DFT results

Compound; Space group; System; Functional; Remark; Result; experiment
SnHf2MoS8; C2/m; neutral Li interstitial, 24-atom cell; HSE06; doubtful: a missing or small moment may come from starting with too little spin, or none; density of states within about 0.4 eV of the Fermi level 0.234 states/eV per atom; -
CsKIn2I4 (cesium potassium indium iodide); P2/m; neutral V_In center (site 2 of 2), calculated in a cell of 32 atoms; LDA; -; "net spin moment of the cell 0.950 μB; largest spin moment on one atom 0.178 μB"; -
CsLiHgSe2 (cesium lithium mercury selenide); I-4m2; -; HSE12s; -; hole mass (harmonic mean over directions) 0.450 m_e; -
Ca2MgCu4Si3 (calcium magnesium copper silicide); C222; La_Ca center, 1/6 substitution; HSE06; -; density of states within about 0.4 eV of the Fermi level 0.336 states/eV per atom; -
VMo2B2 (vanadium molybdenum boride); P4/mbm; (101) facet, slab thickness = 6.9 Å; HSE06; doubtful: it includes the strain energy of another functional's geometry; surface energy 3.88 J/m2; -
CaAu2GaGe (calcium gold gallium germanide); P4/nmm; (100) facet, slab thickness = 8.6 Å; HSE06; -; calculated band gap 0.00 eV; -
intermetallic Pd3CuGa2; P4/mmm; (101) facet, slab thickness = 11.7 Å; PBEsol; -; surface energy 1.64 J/m2; -
CoCl3 (cobalt chloride); C2/m; atomically thin sheet, 2L; HSE06; -; ionization energy 8.30 eV; -
ordered Ba0.5Ca0.5N2; C2; neutral Ca_i center, 24-atom simulation cell, with respect to the elemental phases; LDA; doubtful: it includes the strain energy of another functional's geometry; defect formation energy 1.02 eV; -
ordered Sn0.375Si0.625; Pm; neutral V_Si center (site 5 of 5), calculated in a cell of 32 atoms; r2SCAN; -; "mean outward shift of the defect site's first shell of neighbours -0.590 Å; largest shift of a host atom 2.247 Å"; -
Cu2 Ge1 Mn1 S4; I-42m; -; HSE06; -; "calculated widest gap near the Fermi level 1.607 eV; calculated gap between filled and empty levels 1.607 eV; largest spin moment on one atom 4.433 μB"; "Cu2 Ge1 Mn1 S4 (Pmn21): optical gap = 2.21 eV (from a fit that takes the gap as direct, at an unstated temperature, by diffuse reflectance, on a powder); Cu2 Ge1 Mn1 S4 (Pmn21): ordered moment = 4.3 μB (for Mn, neutron diffraction)"
BeZnS2 (beryllium zinc sulfide); -; (010)-oriented slab, ~7 Å thick ({110} of the parent cubic lattice), outermost S replaced by Se; PBEsol+D3(BJ); -; ionization energy 5.98 eV; -
intermetallic Ta2Pt2AlIn; P-4m2; -; r²SCAN+SOC; doubtful; hole mass (harmonic mean over directions) 0.340 m_e; -
ScPtNiGa; P-6m2; (11-20) surface, 4.1 Å film; MACE-MPA-0 (machine-learned potential); -; surface energy 1.36 J/m2; -
Na2NbF6 (sodium niobium fluoride); P42/mnm; Sb_Nb center, 1/4 substitution; OFR2; -; density of states within about 0.4 eV of the Fermi level 0.678 states/eV per atom; -
V4ZnC2S; P-6m2; neutral C-on-S antisite, 32-atom cell; PBEsol+DMFT; -; "largest lasting moment of a d shell in the paramagnet 0.145 μB; largest instantaneous moment of a d shell 1.813 μB"; -
Ti2N; P-3m1; O substituting for N, 1 in 9; HSE06; -; substitution energy -1.64 eV; -
Zn3S2Se; P63mc; P substituting for S (site 1 of 2), 1 in 16; r²SCAN+SOC; doubtful: it includes the strain energy of another functional's geometry; substitution energy 2.45 eV; -
intermetallic Mg2Hf2Pt3; R-3m; (10-11) facet, slab thickness = 11.7 Å; MGGAC; -; density of states within about 0.2 eV of the Fermi level 0.417 states/eV per atom; -
GeO2; C2/m; -; r2SCAN; -; volume 9.8 Å³/atom; GeO2 (P42/mnm): volume = 9.23 Å³/atom (diffraction)
SrCa2Zn2; P4/mbm; Ga substituting for Zn, 1 in 12; PBEsol; -; density of states within about 0.4 eV of the Fermi level 0.817 states/eV per atom; -
H1 K3 O1 S4 W1; Pmn21; I_S center (site 2 of 3), 1/16 substitution; AM05; -; "net spin moment of the cell 1 μB; largest spin moment on one atom 0.517 μB"; -
Al3 As8 Ga1 In6 P2; C2; -; PBEsol; -; volume 25.4 Å³/atom; -
Nb1 S5 Se3 W3; P3m1; neutral V_S center (site 2 of 5), calculated in a cell of 36 atoms; r²SCAN+D3(BJ); -; density of states within about 0.4 eV of the Fermi level 0.222 states/eV per atom; -